First-principles data

NaSi5As2 (C2/m) by r²SCAN => volume 22 Å^3/atom
rhombohedral Bi₇Se₁₁ (#166) by r²SCAN+rVV10 => volume 29 Å^3/atom
tetragonal BaCu₂Se₂ (#139) by r²SCAN => volume 22 Å^3/atom; vs expt.: volume = 21.52 Å³/atom (diffraction)
hexagonal K₃Al₂H₆F₃ (#176) by r²SCAN+rVV10 => volume 19 Å^3/atom
tetragonal V₃Si (trivanadium silicide) (#86) by PBEsol => volume 13 Å^3/atom; vs expt.: V3Si (Pm-3n): volume = 13.24 Å³/atom (diffraction)
tetragonal La₂Ta₂O₇Cl₂ (#84) by PBEsol => volume 16 Å^3/atom
rhombohedral MgZrS₃ (#148) by r²SCAN+rVV10 => volume 21 Å^3/atom
orthorhombic Dy₂Se₂S (#71) by r²SCAN+rVV10 => volume 27 Å^3/atom
TiNb15Co16Ge12Si4 (Pm) by r²SCAN => volume 14 Å^3/atom
trigonal GaTi₃₆O₁₈ (#156) by r²SCAN => volume 12 Å^3/atom
monoclinic BeB₆C (#12) by r²SCAN => volume 7 Å^3/atom
TlAl2N2 (P3m1) by r²SCAN => volume 14 Å^3/atom
triclinic MnAl (manganese aluminum) (#2) by r²SCAN => volume 14 Å^3/atom
HgZn3Te4 (P3m1) by r²SCAN+rVV10 => volume 30 Å^3/atom
monoclinic Ge₃TeO₉ (#14) by r²SCAN => volume 15 Å^3/atom
trigonal Ba₂SrMg₂Cu₂P₄ (#164) by HSE06 => volume 23 Å^3/atom